Calculated properties

1. Sc2BiO (P4/nmm): r²SCAN E_f -2.00 eV atom⁻¹
2. Y3Pt4Ge6 (P21/m): r²SCAN modulus of rigidity 41 GPa, modulus of elasticity 111 GPa
3. orthorhombic GeS (Pnma), gap: HSE06, wavelength: 589, thickness: 500: r2SCAN+rVV10 theoretical Kane energy parameter of the lowest vertical band-to-band transition 0.13 eV
4. Ge3 La2 Zn6 (P6̄2m): r²SCAN E_f -0.52 eV atom⁻¹
5. MnVO4 (Imma): HSE (remark: without scattering by spins) κL along a at 300 K (HSE06, BTE) 13.38 W m⁻¹ K⁻¹, b-axis lattice thermal conductivity at 300 K (HSE06, phonon BTE) 8.93 W m⁻¹ K⁻¹, BTE-predicted c-direction phonon thermal conductivity κph at 300 K in HSE06 2.67 W m⁻¹ K⁻¹, isotopically pure mean κL at 300 K (HSE06, BTE) 8.33 W m⁻¹ K⁻¹, lattice thermal conductivity along the most conductive direction at 300 K from the Boltzmann transport equation with HSE06 13.38 W m⁻¹ K⁻¹
6. Ag2 Al1 Ga1 Te4 (I4̄): r²SCAN lattice thermal conductivity along the most conductive direction at 300 K (BTE, r2SCAN) 1.69 W m⁻¹ K⁻¹
7. SiS (Pnma): r2SCAN+rVV10 bulk modulus B0 30 GPa
8. N4 Ti1 Zr3 (R3̄m): r²SCAN ρph(300 K) along the best-conducting direction (r2SCAN, SOC-corrected where applicable) 20.99 uOhm cm
9. Mg3 O1 Sn1(211) slab (Pm3̄m): r²SCAN surface energy per unit area 0.76 J/m2
10. Al1 Ni1 O3 (P1̄): r²SCAN net magnetic moment μ 0.00 μB/atom
11. Ac1 Rh2 Sn2(104) slab (P4/nmm): r²SCAN surface energy per unit area 1.19 J/m2
12. zinc-blende HgTe: HSE06+D3 volume 33.5 Å^3/atom [experiment: volume = 33.85 Å³/atom (diffraction)]
13. Al2 Mg2 S1 Se4 (P3̄m1): rev-vdW-DF2 calculated density 3.66 g/cm^3, energy relative to the most stable decomposition products 32 meV atom⁻¹
14. Na2 Nd1 O15 P5 (Cc): r²SCAN volume 12.8 Å^3/atom
15. tetragonal Cu₂S: r²SCAN lattice thermal conductivity along the a axis at 300 K from the Boltzmann transport equation with r2SCAN 1.19 W m⁻¹ K⁻¹, lattice thermal conductivity along the b axis at 300 K (BTE, r2SCAN) 1.19 W m⁻¹ K⁻¹, phonon thermal conductivity along the c axis at 300 K from r2SCAN Boltzmann transport calculations 0.90 W m⁻¹ K⁻¹, κ-weighted median phonon MFP (r2SCAN, BTE, 300 K) 12.3 nm, isotropic average of the lattice thermal conductivity tensor at 300 K without isotopic disorder (phonon Boltzmann equation, r2SCAN meta-GGA) 1.10 W m⁻¹ K⁻¹, Γ_4ph/Γ_total of heat-carrying phonons at 300 K (r2SCAN, BTE) 16.8 % [experiment: Cu2S (phase not stated): thermal conductivity = 0.00418 W/(cm K) (293.2 K), thermal conductivity = 0.418 W/(m K) (293.2 K, electrical conductivity 370 S/cm)]
16. CsErS2 (R-3m): HSE (remark: 4f levels left out) theoretical direct band gap 3.69 eV, theoretical band gap including spin-orbit coupling 2.94 eV